Simulation summary

When Pd2GeS6 (C2/m, monoclinic) is calculated with PBEsol+DMFT, the maximum PM-phase persistent d-shell moment is 0.017 μ_B and the largest unscreened (instantaneous) d-shell local moment is 0.971 μ_B. We ran DFT (LDA) on β-Cr2P2O7 and found that its calculated band gap E_g is 0.39 eV. We ran r²SCAN+rVV10 on hexagonal Laves phase Co3Mn2Ge (P6_3/mmc, hexagonal) (-0.5% biaxial strain in the (11-20) plane) and found that its mean density of states in a window of roughly ±0.4 eV centred on E_F is 0.584 states/eV per atom, its spin polarization ratio near the Fermi energy is -45.81 % and its maximum local spin moment is 3.886 μ_B. We ran rVV10 on C14H30Cl2N4O8 (P1, triclinic) (at 4 GPa) and found that its volume is 7.2 Å^3/atom. As measured, C14H30Cl2N4O8 (P1) at ambient pressure has a volume of 8.63 Å³/atom (293 K, diffraction). We ran DFT (r2SCAN) on NaBe2Zn2P3 (R-3m) (R-3m order with 100% unlike pairs) and found that its hole conductivity effective mass (directional harmonic mean) is 0.331 m₀, its median energy of optical transitions is 4.692 eV and its energy relative to the R-3m ordering with 67% unlike pairs is -21.08 meV/atom. When RhPtMg4 (Cmmm, orthorhombic) is calculated with RPA@r²SCAN, the heat of formation is -0.52 eV per atom. When HfSnS2Se2 (C2/m, monoclinic) is calculated with rev-vdW-DF2, the heat of formation is -0.94 eV per atom. When Al2Rh4FeIn (P4/mmm, tetragonal) is calculated with DFT (PBEsol) (remark: not the ground state), the lowest zone-center optical phonon frequency (negative if imaginary) is 113.4 cm⁻¹. When Ni2PtCoSi4 (I4mm, tetragonal) (+2.4% biaxial strain in the (001) plane) is calculated with HISS, the mean density of states in a window of roughly ±0.2 eV centred on E_F is 0.180 states/eV per atom, the strain energy E_s is 13.24 meV/atom and the average of the two in-plane principal stresses (tension taken as positive) is 7.280 GPa. We ran DFT (PBEsol) on SnZrS2Se2 (Cm, monoclinic) (-1.5% biaxial strain in the (010) plane) and found that its volume is 24.1 Å^3/atom. When Be2Cd3STe4 (Cm, monoclinic) is calculated with HISS, the calculated band gap E_g is 2.34 eV. When Cu2NiCo2 (C2/m, monoclinic) is calculated with PET-OMat-S (machine-learned potential), the volume is 11.2 Å^3/atom. We ran vdW-DF-cx on V6NO (R-3, rhombohedral) (remark: doubtful: it includes the strain energy of another functional's geometry) and found that its heat of formation is -0.98 eV per atom. When ScAsO4 (P2_1/c, monoclinic) is calculated with DFT (PBEsol), the volume is 10.5 Å^3/atom. When Mn2Ag2NiO6 (R3, rhombohedral) is calculated with GW (G0W0@HSE06), the calculated band gap E_g is 3.24 eV. We ran AM05 on AgCa2LiCl6 (R3, rhombohedral) (-1% biaxial strain in the (0001) plane) and found that its volume is 24.3 Å^3/atom.